DFT results

r2SCAN gives CN4Ta2W3 (space group P-6m2) (ε_biax = +1% in the (11-20) plane) a lattice parameter along the a axis of 2.937 Å, a unit-cell edge length c of 14.53 Å, a ρ_calc of 15.14 g/cm^3, a mean nearest-neighbor separation of 2.192 Å, a shortest bond length from Ta to its first coordination sphere of 2.219 Å and a maximum first-shell Ta–neighbour separation r_max of 2.335 Å. PBEsol gives Al5CaHfSb5 (space group Cm) (ε_biax = +0.5% in the (010) plane) a lattice parameter along the a axis of 13.91 Å, a b lattice parameter of 3.975 Å, a unit-cell edge length c of 11.05 Å, a ρ_calc of 5.840 g/cm^3, a mean nearest-neighbor separation of 2.815 Å and a shortest bond length from Sb to its first coordination sphere of 2.695 Å. PBE predicts that Cr7Cd2Sn6 (space group P2/m) has a lattice parameter along the a axis of 5.655 Å, a b lattice parameter of 4.470 Å, a unit-cell edge length c of 12.05 Å and a cell angle beta (conventional cell) of 98.50 °. PBEsol predicts that ordered NbAs0.25P0.75 (space group C2) (ε_biax = +0.8% in the (001) plane) has a lattice parameter along the a axis of 4.775 Å, a b lattice parameter of 11.45 Å, a unit-cell edge length c of 4.722 Å, a ρ_calc of 6.940 g/cm^3, a mean nearest-neighbor separation of 2.530 Å and a shortest bond length from As to its first coordination sphere of 2.559 Å. PBEsol predicts that CoFeNiPd (space group Pmmm) has a lattice parameter along the a axis of 3.559 Å, a b lattice parameter of 3.582 Å, a unit-cell edge length c of 3.692 Å, a ρ_calc of 9.873 g/cm^3, a mean nearest-neighbor separation of 2.525 Å and a shortest bond length from Ni to its first coordination sphere of 2.525 Å. When As2Ru2Sr (I4/mmm) is measured, a = 4.171, c = 11.184 Å (ThCr2Si2-type tetragonal, powder XRD). PBEsol predicts that As2Ru2Sr (space group I4/mmm) has a lattice parameter along the a axis of 4.165 Å, a unit-cell edge length c of 10.98 Å, a ρ_calc of 7.667 g/cm^3, a mean nearest-neighbor separation of 2.592 Å, a shortest bond length from Ru to its first coordination sphere of 2.410 Å and a maximum first-shell Ru–neighbour separation r_max of 2.410 Å. PBEsol predicts that I6In2ScTl (space group Fm-3m) (under 8 GPa pressure) has a lattice parameter along the a axis of 11.06 Å, a ρ_calc of 6.093 g/cm^3, a mean nearest-neighbor separation of 2.933 Å and an average distance from the I site to its 2 nearest neighbors of 2.764 Å. PBE gives ordered Ga0.5Al0.5N (space group Cm) a lattice parameter along the a axis of 10.50 Å, a b lattice parameter of 3.168 Å, a unit-cell edge length c of 5.479 Å, a ρ_calc of 4.617 g/cm^3, a mean nearest-neighbor separation of 1.920 Å and a cell angle beta (conventional cell) of 100.1 °.